## Ti14V8SiCH3Se42 (#146)
r²SCAN+rVV10 results
remark: the magnetic order is undecided
largest atomic moment: 2.08 μB
magnetisation: 0.07 T
size of the spin polarisation at Fermi level: 45 %
lead of parallel spins over the best other order: -1 meV per magnetic atom

## Mn$_3$Zn$_2$O$_8$ (P4$_3$32)
r²SCAN+U results
largest atomic moment: 2.55 μB
magnetisation: 0.77 T
lead of parallel spins over the best other order: 2 meV per magnetic atom

## CoYC (P4$_2$/mmc)
DFT (r2SCAN) results
largest atomic moment: 1.34 μB
magnetisation: 0.00 T
size of the spin polarisation at Fermi level: 0.00 %
lead of parallel spins over the best other order: -70 meV per magnetic atom

## Pd$_2$O$_3$ (Cmmm)
DFT (r2SCAN) results
remark: the magnetic order is undecided
largest atomic moment: 0.20 μB
magnetisation: 0.03 T
size of the spin polarisation at Fermi level: 31 %
lead of parallel spins over the best other order: 0.9 meV per magnetic atom

## Mo$_2$RhO$_6$ (P4$_2$/mnm)
DFT (r2SCAN) results
largest atomic moment: 0.25 μB
magnetisation: 0.00 T
size of the spin polarisation at Fermi level: 0.00 %
lead of parallel spins over the best other order: -6 meV per magnetic atom

## Mn$_2$SrBaO$_5$ (Pbam)
r²SCAN+U results
largest atomic moment: 3.22 μB
magnetisation: 0.00 T
lead of parallel spins over the best other order: -19 meV per magnetic atom

## Sn$_8$TiThCr$_7$As$_7$O$_{48}$ (C2)
r²SCAN+U results
remark: the magnetic order is undecided
largest atomic moment: 2.43 μB
magnetisation: 0.05 T
lead of parallel spins over the best other order: -0.5 meV per magnetic atom

## MoInAs$_{22}$Te$_{12}$Se$_{24}$ (Pm)
r²SCAN+rVV10 results
largest atomic moment: 1.98 μB
magnetisation: 0.00 T
lead of parallel spins over the best other order: -5 meV per magnetic atom

## BiFeO3 (Pcca)
r²SCAN+U results
largest atomic moment: 3.76 μB
magnetisation: 0.00 T
lead of parallel spins over the best other order: -172 meV per magnetic atom
measured: BiFeO3 (R3c): ordered moment = 3.75 μB (for Fe), saturation magnetisation = 0.0146 T (nanostructure, 300 K, weak ferromagnetism, nanocrystalline film, from hysteresis loop)

## Ta$_2$HfYb$_2$C$_5$ (P2/m)
DFT (r2SCAN) results
remark: the magnetic order is undecided
largest atomic moment: 0.36 μB
magnetisation: 0.00 T
size of the spin polarisation at Fermi level: 0.00 %
lead of parallel spins over the best other order: -1 meV per magnetic atom

## Mn4Al5Pb (P4/nmm)
DFT (r2SCAN) results
largest atomic moment: 3.13 μB
magnetisation: 0.00 T
size of the spin polarisation at Fermi level: 0.00 %
lead of parallel spins over the best other order: -28 meV per magnetic atom

## FeAl2O4 (I41/amd)
r²SCAN+U results
largest atomic moment: 3.32 μB
magnetisation: 0.00 T
lead of parallel spins over the best other order: -15 meV per magnetic atom

## MnLaSi (P4/nmm)
DFT (r2SCAN) results
largest atomic moment: 3.64 μB
lead of parallel spins over the best other order: -146 meV per magnetic atom
measured: ordered moment = 3.27 μB (powder, for Mn, 1.4 K, neutron diffraction)

## IrNi$_{45}$Te$_{32}$ (Pm)
DFT (r2SCAN) results
remark: the magnetic order is undecided
largest atomic moment: 0.52 μB
magnetisation: 0.06 T
size of the spin polarisation at Fermi level: 5 %
lead of parallel spins over the best other order: 0.0 meV per magnetic atom

## V$_8$Hf$_3$RaO$_{24}$ (P-1)
hybrid DFT (HSE06) results
remark: the magnetic order is undecided
largest atomic moment: 0.71 μB
magnetisation: 0.13 T
lead of parallel spins over the best other order: 0.0 meV per magnetic atom

## Ni$_2$Cu$_4$TlSe$_4$ (C2/m)
DFT (r2SCAN) results
largest atomic moment: 0.85 μB
magnetisation: 0.00 T
size of the spin polarisation at Fermi level: 0.00 %
lead of parallel spins over the best other order: -21.3 meV per magnetic atom

## PtNi$_4$Hf (F-43m)
DFT (r2SCAN) results
largest atomic moment: 0.36 μB
magnetisation: 0.20 T
size of the spin polarisation at Fermi level: 44 %
lead of parallel spins over the best other order: 8 meV per magnetic atom

## KLaFe4Co2 (Amm2)
DFT (r2SCAN) results
remark: the magnetic order is undecided
largest atomic moment: 2.89 μB
magnetisation: 1.07 T
size of the spin polarisation at Fermi level: 54 %
lead of parallel spins over the best other order: 0.0 meV per magnetic atom

## Gd7Cu16UO32 (P2)
r²SCAN+U results
remark: the magnetic order is undecided
largest atomic moment: 6.90 μB
magnetisation: 0.60 T
lead of parallel spins over the best other order: 0.0 meV per magnetic atom

## inverse spinel Al$_2$NiO$_4$ (Imma)
r²SCAN+U results
largest atomic moment: 1.67 μB
magnetisation: 0.00 T
lead of parallel spins over the best other order: -7 meV per magnetic atom

## V$_{19}$Te$_{16}$ (Pm)
r²SCAN+rVV10 results
largest atomic moment: 2.28 μB
magnetisation: 0.04 T
size of the spin polarisation at Fermi level: 8 %

## Al$_3$CuTi$_2$ (R-3m)
DFT (r2SCAN) results
largest atomic moment: 0.73 μB
magnetisation: 0.23 T
size of the spin polarisation at Fermi level: 41 %
lead of parallel spins over the best other order: 13 meV per magnetic atom

## Bi$_2$Gd$_3$O$_8$ (Cm)
DFT (r2SCAN) results
remark: the magnetic order is undecided
largest atomic moment: 6.87 μB
magnetisation: 0.00 T
lead of parallel spins over the best other order: -4 meV per magnetic atom

## Al$_6$Co$_2$BeO$_{12}$ (P-3m1)
r²SCAN+U results
largest atomic moment: 2.59 μB
magnetisation: 0.00 T
lead of parallel spins over the best other order: -6 meV per magnetic atom

## Cs5NiAs2 (P-3m1)
DFT (r2SCAN) results
largest atomic moment: 1.06 μB
magnetisation: 0.00 T
size of the spin polarisation at Fermi level: 0.00 %
lead of parallel spins over the best other order: -4 meV per magnetic atom

## hafnium niobium oxide HfNbO4 (C2/c)
DFT (r2SCAN) results
largest atomic moment: 0.44 μB
magnetisation: 0.00 T
lead of parallel spins over the best other order: -5 meV per magnetic atom

## Zn$_8$Cd$_7$GdAsTe$_7$Se$_8$ (Cm)
r²SCAN+rVV10 results
remark: the magnetic order is undecided
largest atomic moment: 7.00 μB
magnetisation: 0.09 T
lead of parallel spins over the best other order: 0.0 meV per magnetic atom

## CoTa (Pnma)
DFT (r2SCAN) results
largest atomic moment: 0.98 μB
magnetisation: 0.00 T
size of the spin polarisation at Fermi level: 0.00 %
lead of parallel spins over the best other order: -27 meV per magnetic atom

## MnAc$_3$Si$_5$ (P-62m)
DFT (r2SCAN) results
largest atomic moment: 3.30 μB
magnetisation: 0.15 T
size of the spin polarisation at Fermi level: 13 %
lead of parallel spins over the best other order: 33 meV per magnetic atom

## AlAu$_4$Ta (Cmmm)
DFT (r2SCAN) results
remark: the magnetic order is undecided
largest atomic moment: 0.33 μB
magnetisation: 0.00 T
size of the spin polarisation at Fermi level: 0.00 %
lead of parallel spins over the best other order: -3.8 meV per magnetic atom

## Ti$_3$MnO$_8$ (P2/m)
r²SCAN+U results
largest atomic moment: 2.62 μB
magnetisation: 0.00 T
lead of parallel spins over the best other order: -2 meV per magnetic atom

## Mn$_2$Sr$_2$O$_5$ (Pbam)
DFT (r2SCAN) results
largest atomic moment: 3.06 μB
magnetisation: 0.00 T
lead of parallel spins over the best other order: -82 meV per magnetic atom
measured: ordered moment = 3.44 μB (for Mn, at 20 K, by neutron diffraction, on a powder)